Simulation summary

Task: estimate the DFT-PBEsol result for Sn4Ge4SeSTe6 (Pm) (+1% biaxial strain in the (001) plane).
Answer: volume 27 Å³ per atom

Q: What does r²SCAN-L give for trigonal CeAg2N2 (P-3m1, no. 164) (ε_biax = +1.2% in the (0001) plane)?
A: The volume is 15 Å³ per atom.

Task: estimate the DFT-r2SCAN result for tetragonal Bi2SnSe2Te2 (I-4m2, no. 119).
Answer: volume 32 Å³ per atom

Q: What does EAM (force field) give for tetragonal Cu3Ni4 (I4/mmm, no. 139) (ε_biax = +1.5% in the (001) plane)?
A: The volume is 12 Å³ per atom.

Task: estimate the DFT-PBEsol result for tetragonal Al4Ag2PtCo (P4mm, no. 99).
Answer: volume 14 Å³ per atom

Q: What does DFT-r2SCAN give for monoclinic Ga3Al5Co6 (Pm, no. 6)?
A: The volume is 13 Å³ per atom.

Q: What does SevenNet-l3i5 (machine-learned potential) give for monoclinic Cu5NiPt4 (C2/m, no. 12)?
A: The volume is 13 Å³ per atom.

Task: estimate the PET-OMAD-S (machine-learned potential) result for tetragonal AlInZnTe4 (I-4, no. 82).
Answer: volume 31 Å³ per atom

Q: What does DFT-PBEsol give for cubic CuIrTi6 (Pm-3, no. 200)?
A: The volume is 15 Å³ per atom.

Q: What does EAM (force field) give for tetragonal Mo8Ta (I4/mmm, no. 139)?
A: The volume is 16 Å³ per atom.

Q: What does DFT-r2SCAN give for monoclinic CdZnMg4O6 (C2, no. 5) (-1% uniaxial deformation along [010])?
A: The volume is 10 Å³ per atom.

Q: What does rev-vdW-DF2 give for orthorhombic SnBr2 (Pnma, no. 62)?
A: The volume is 31 Å³ per atom.

Task: estimate the DFT-HSE06 result for tetragonal PdPt5V4 (P4/mmm, no. 123).
Answer: volume 14 Å³ per atom

Task: estimate the SevenNet-0 (machine-learned potential) result for tetragonal TaPb2ScO6 (P4/mbm, no. 127) (-2% uniaxial deformation along [100]).
Answer: volume 14 Å³ per atom

As measured, unstrained AuV3 (Pm-3m) has a volume of 15.57 Å³/atom (diffraction).
Task: estimate the DFT-PBEsol result for A15 AuV3 (+0.5% uniaxial deformation along [001]).
Answer: volume 14 Å³ per atom

Task: estimate the DFT-PBEsol result for HfTaWN3 (P3m1).
Answer: volume 11 Å³ per atom

Task: estimate the DFT (LDA) result for trigonal PdCo2Fe (P3m1, no. 156).
Answer: volume 12 Å³ per atom

Q: What does DFT-PBEsol give for Cu2In2Te3S (C2) (+2.4% uniaxial strain along [001])?
A: The volume is 27 Å³ per atom.

Task: estimate the DFT-r2SCAN result for trigonal CdMoNbC (P-3m1, no. 164).
Answer: volume 15 Å³ per atom

Q: What does SevenNet-l3i5 (machine-learned potential) give for CaPbSn2O6 (Fm-3m)?
A: The volume is 14 Å³ per atom.

When Ag6GeSO8 (I41/amd) is measured, the volume is 14.42 Å³/atom (diffraction).
Task: estimate the DFT-PBEsol result for tetragonal Ag6GeSO8 (I41/amd, no. 141).
Answer: volume 14 Å³ per atom

When Sb2Se3 (Pnma) is measured, the volume is 26.92 Å³/atom (diffraction).
Task: estimate the PBEsol+D3(BJ) result for Sb2Se3 (P-3m1).
Answer: volume 26 Å³ per atom

Task: estimate the SevenNet-0 (machine-learned potential) result for rhombohedral AlGa2B2As5 (R3m, no. 160) (R3m ordered phase, 10% dissimilar pairs).
Answer: volume 19 Å³ per atom

Task: estimate the DFT-PBEsol result for tetragonal Ir4FeMg2Ge3 (P-4m2, no. 115).
Answer: volume 17 Å³ per atom

Task: estimate the PET-OMat-S (machine-learned potential) result for monoclinic Cr3NbC2N2 (C2/m, no. 12).
Answer: volume 9 Å³ per atom

Task: estimate the DFT-PBEsol result for orthorhombic LuLaO3.
Answer: volume 14 Å³ per atom

Q: What does r²SCAN+SOC give for Ga3AlPBi3 (Pmm2)?
A: The volume is 29 Å³ per atom.

Task: estimate the DFT-PBEsol result for orthorhombic Al6PdCo5 (Cmmm, no. 65) (+0.5% uniaxial deformation along [010]).
Answer: volume 12 Å³ per atom

Task: estimate the DFT-PBEsol result for Ta11NbCr4 (Pm-3m) (-1% uniaxial strain along [111]).
Answer: volume 16 Å³ per atom

Task: estimate the DFT-r2SCAN result for hexagonal Al2MgP2 (P63/mmc, no. 194).
Answer: volume 19 Å³ per atom

Task: estimate the MACE-MPA-0+D3(BJ) (machine-learned potential) result for orthorhombic Sb2TeO6 (Aea2, no. 41).
Answer: volume 14 Å³ per atom

Task: estimate the DFT-PBEsol result for orthorhombic Al4Co5Ti3 (Pmm2, no. 25) (ε_biax = +4.5% in the (010) plane).
Answer: volume 13 Å³ per atom